Task: estimate the PBEsol result for SnMg2S3(010) surface (space group Immm) (5.5 Å thick layer).
Answer: average nearest-neighbour interatomic distance 2.530 Å, vertical distance between the film's topmost and bottommost nuclei 3.384 Å and smallest interatomic separation 2.476 Å

Task: estimate the PET-MAD-S 1.6 (machine-learned potential) result for Al substituting for Si (next to 2 Ge and 2 Si) in SiGe (space group I-4m2) (1 in 15).
Answer: substitution energy E_sub 0.24 eV

Task: estimate the PET-MAD-S 1.6 (machine-learned potential) result for InAl4ScN6 (space group C2/m).
Answer: polycrystalline shear wave velocity 5.672 km s⁻¹ and Debye characteristic temperature from elastic data 881.0 K

Q: What does r2SCAN give for Hf2TaC3 (space group Immm)?
A: The ΔE_f is -1.07 eV per atom.

Q: What does PBEsol give for AlB2P3(11-20) surface (space group P3m1) (6.8 Å thick layer)?
A: The E_vac − E_CBM is 4.76 eV.

Q: What does MACE-MPA-0 (machine-learned potential) give for NiCo2Fe (space group P4/mmm)?
A: The bulk modulus K is 175 GPa.

Q: What does PBE+D3(BJ) give for VMo2WS8 (space group Imm2)?
A: The density of states N(E) averaged over approximately E_F ± 0.4 eV is 0.234 states/eV per atom.

Q: What does WC give for Ru3ScZr2P3 (space group Amm2) (remark: doubtful: it includes the strain energy of another functional's geometry)?
A: The ScRuP–ZrRuP mixing energy (P-62m endmembers as reference) is 6.642 meV per atom.

Task: estimate the PET-MAD-S 1.6 (machine-learned potential) result for CuAu-ordered In0.5Ga0.5Sb.
Answer: polycrystalline shear modulus in the Voigt-Reuss-Hill approximation 23.67 GPa, E_VRH 60.25 GPa, InSb–GaSb mixing energy (F-43m endmembers as reference) 20.18 meV per atom, isotropic Poisson ratio (VRH) 0.273, longitudinal wave velocity of the polycrystalline aggregate 3.688 km s⁻¹ and polycrystalline shear wave velocity 2.062 km s⁻¹

Task: estimate the PBE result for a free-standing 2D crystal of BiSbI5Br.
Answer: ΔE_f -0.61 eV per atom

Task: estimate the PBE result for PbCu7AgN3 (space group Cm) (distant dopant pair) (remark: doubtful: it includes the strain energy of another functional's geometry).
Answer: energy change ΔE on forming the pair from isolated defects -0.569 eV

Q: What does revPBE give for SnCsI2Br perovskite (space group P4/mmm)?
A: The m_h* (harmonic average over directions) is 0.048 m_0.

Q: What does rev-vdW-DF2 give for a free-standing 2D crystal of Sn2HfSSe5 (space group Cm) (1L)?
A: The E_vac − E_VBM is 6.07 eV.

Q: What does PW91 give for Ag substituting for Cu (site 1 of 2) in Cu2ZnGeSe4 (space group I-4) (1 in 8)?
A: The calculated widest DOS gap near the Fermi level E_F is 0.285 eV and the calculated gap between the highest occupied and lowest unoccupied levels is 0.045 eV.
Experimentally, undoped Cu2ZnGeSe4 (I-4) has a band gap of 1.38 eV (powder, diffuse reflectance).

Task: estimate the PBEsol result for a Zn_Cu center in CuAu-ordered InCuS2 (site fraction 1/8).
Answer: a-axis lattice constant 3.934 Å, unit-cell edge length c 5.459 Å, average nearest-neighbor distance at the 4-coordinate dopant site 2.347 Å and lattice volume change on a per-atom basis 1.724 %

Task: estimate the PBE result for Bi2Te3-type In2Te3(11-20) surface (8.6 Å thick layer).
Answer: E_surf 0.24 J m-2

Q: What does WC give for Sr3As4(010) surface (space group Fdd2) (4.4 Å thick layer)?
A: The calculated E_g is 1.04 eV.

Task: estimate the AM05 result for a N_O center (site 2 of 3) in moganite (SiO2) (space group C2/c) (x_N = 4.17%).
Answer: calculated widest DOS gap near the Fermi level E_F 4.291 eV and calculated gap between the highest occupied and lowest unoccupied levels 0.529 eV
Measurements on undoped SiO2 (amorphous, fused silica) find a band gap of 9.0 eV (298 K).

Task: estimate the PET-OMat-S (machine-learned potential) result for a Ga_Cd center in ordered CdTe0.5Se0.5 (space group P-4m2) (site fraction 1/16).
Answer: substitution energy E_sub 0.50 eV

Q: What does PBE give for ordered Sn0.25Ge0.75O2 (space group C2/m)?
A: The m_h* (harmonic average over directions) is 1.403 m_0.

Q: What does PBE give for Sc2InGaN4 (space group I4/mmm)?
A: The polycrystalline shear modulus in the Voigt-Reuss-Hill approximation is 119.2 GPa, the E_VRH is 294.3 GPa and the ScInN2–ScGaN2 mixing energy (P4/mmm endmembers as reference) is 2.433 meV per atom.

Q: What does PBEsol give for ordered Hf1.5Zr1.5O (space group P321)?
A: The density of states N(E) averaged over approximately E_F ± 0.4 eV is 0.613 states/eV per atom.

Task: estimate the LDA result for a Bi_Zn center in ordered Zn0.5Cd0.5Te (space group P-4m2) (site fraction 1/8).
Answer: a-axis lattice constant 4.486 Å, unit-cell edge length c 6.152 Å, average nearest-neighbor distance at the 4-coordinate dopant site 3.021 Å and lattice volume change on a per-atom basis 3.109 %

Task: estimate the PBEsol result for a neutral V_O center (next to 4 Al) in SnAl4O8 (space group C2/m) (39-atom simulation cell).
Answer: calculated widest DOS gap near the Fermi level E_F 2.040 eV and calculated gap between the highest occupied and lowest unoccupied levels 2.040 eV